Calculated properties

Formula	Symmetry	System	experiment	Method	Remark	Result
RuNbO4	No. 65	-	-	DFT (PBEsol)	-	D(E) averaged from about 0.2 eV below to about 0.2 eV above E_F 0.685 states/eV per atom; DOS spin polarization near E_F -21.20 %; largest on-site spin moment 0.302 Bohr magnetons
ordered MnHf0.5Ti0.5O3	No. 146	-	-	DFT (PBE)	-	largest on-site spin moment 4.293 Bohr magnetons
Be3In	No. 187	-	-	DFT (PBEsol)	-	frequency of the lowest Γ-point optical mode (negative values denote imaginary frequencies) 59.59 1/cm
SrMnO3	No. 20	+3% biaxial strain in the (001) plane, other dimensions held	SrMnO3 (C2221): ordered moment 2.27 μB (for Mn, at a low temperature, by neutron diffraction, on a powder)	DFT (PBE)	not the ground state	largest on-site spin moment 2.806 Bohr magnetons
zinc-blende AlP	-	-1.5% uniaxial strain along [001]	-	DFT (PBE)	-	mean atomic volume 20.8 Å³ per atom
TaNb4N5	Cm	-	-	PET-MAD-S 1.6 (machine-learned potential)	-	frequency of the lowest Γ-point optical mode (negative values denote imaginary frequencies) 133.7 1/cm
CaCl2	-	2D slab, -1.2% biaxial strain in its plane	-	r2SCAN meta-GGA	-	conduction band minimum below the vacuum level 2.24 eV
Ti3Hg	No. 223	on the lattice of Ti3Ir	-	r2SCAN meta-GGA	-	mean NN distance 2.574 Å; Hg-site bond length averaged over the 12 nearest neighbours 2.795 Å
TaN	No. 194	on the lattice of MoN	-	DFT (PBE)	-	D(E) averaged from about 0.2 eV below to about 0.2 eV above E_F 0.274 states/eV per atom; average v_F 4.841 10⁵ m/s
TiNbSiGe	No. 25	+1% biaxial strain in the (001) plane	-	r2SCAN meta-GGA	-	unit-cell parameter a 3.621 Å; b-axis length 7.657 Å; lattice parameter c 4.618 Å; D_calc 6.264 g cm⁻³; mean NN distance 2.623 Å; min. Nb–1NN distance 2.587 Å
SnZnS2	P-6m2	-	-	GLLB-SC	-	orientationally averaged effective hole mass (harmonic average) 0.507 mₑ
Fe4Ni3	No. 71	-2.4% biaxial strain in the (001) plane	-	DFT (PBEsol)	-	distance from nickel to the furthest atom in its first coordination sphere 2.601 Å; strain along the (001) plane normal 1.715 %